DFT results

At the PET-OMat-S (machine-learned potential) level, Bi_Se (next to 3 Mo) in hexagonal TaMoSe₄ in P6̄m2, No. 187 (substituted fraction x = 1/16) (remark: doubtful: it includes the strain energy of another functional's geometry) shows a substitution energy E_sub of 1.6 eV.
At the HSE06@PBE level, orthorhombic ordered Si₀.₅Ge₀.₅(0 0 1) in Pmma, No. 51 (11.0 Å slab, dangling bonds saturated with H) shows a calculated smallest direct gap of 1.729 eV.
According to r²SCAN, C_N (next to 1 Nb and 1 Ta) in monoclinic ordered Ta₀.₇₅Nb₀.₂₅NO in Cm, No. 8 (12.5% C-doped) has an a of 13.14 Å, a unit-cell edge length b of 3.861 Å, a c-axis length of 6.756 Å, an average of the 2 shortest interatomic distances from the doping site of 1.995 Å and a relative variation of the volume per atom of 0.958 %.
At the r2SCAN+D4 level, tetragonal cadmium(II) selenide (CdSe) in P4/nmm, No. 129 shows a c44 of 17.88 GPa.
According to PET-MAD-S 1.6+D3(BJ) (machine-learned potential), monoclinic sodium cuprate(III) (NaCuO₂) in C2/m, No. 12 has a mean atomic volume of 11 A^3/atom. As measured, it has a volume of 11.44 Å³/atom (diffraction).
According to r²SCAN, neutral V_Mg in trigonal ordered Mg₀.₅Cd₀.₅S₀.₅Se₀.₅ in P3m1, No. 156 (calculated in a cell of 36 atoms) (remark: doubtful) has a total spin magnetic moment of the cell of 0.252 μ_B and a largest local spin magnetic moment μ_spin of 0.045 μ_B.
At the RPBE level, the (010) surface of PtPdGeSi in P21/m (7.2 Å film) shows a DOS within ~0.2 eV of E_F of 0.431 states/eV per atom.
According to r²SCAN, the (100) surface of BAl2P2As in Imm2 (7.3 Å film) has a calculated smallest direct gap of 1.266 eV.
At the PBE level, orthorhombic Mg₂Cd(0 0 1) in Cmcm, No. 63 (5.0 Å slab) shows an average distance from each atom to its closest neighbor of 3.077 Å, a z_max − z_min of the slab's atomic positions of 2.776 Å and a minimum atomic pair distance r_min of 3.075 Å.
According to LDA, a slab cut parallel to the (110) plane of titanium(IV) oxide (TiO₂) (film thickness ~10 Å) has an EA of 6.5 eV.
At the PBEsol level, W substituting for Zr (site 2 of 2) in HfZr3N4 in R-3m (1 in 12) shows a DOS within ~0.4 eV of E_F of 0.315 states/eV per atom.
According to PBE, a sheet of HfSeTe in P3m1 (5 layers) (remark: doubtful: it includes the strain energy of another functional's geometry) has a cleavage energy of -0.1 J/m2.
According to r²SCAN, Hf3ZrAl12 in Amm2 has a ΔE_f of -0.5 eV/atom.
According to r²SCAN, Sb substituting for Mo in MoRe3S4Te4 in R3m (1 in 4) has a DOS within ~0.4 eV of E_F of 0.265 states/eV per atom.
According to PBE, monoclinic Ge₂Sc₂Se₂Te₃(0 1 0) in Cm, No. 8 (8.5 Å slab) has a VBM depth below vacuum of 4.7 eV.
According to PBEsol+D3, wurtzite gallium mononitride(101̄0) in P6₃mc, No. 186 (8.3 Å slab) has a VBM depth below vacuum of 5.9 eV. Experiment gives GaN (P63mc) an ionisation energy of 7.5 eV (p-type; sum of electron affinity and band gap).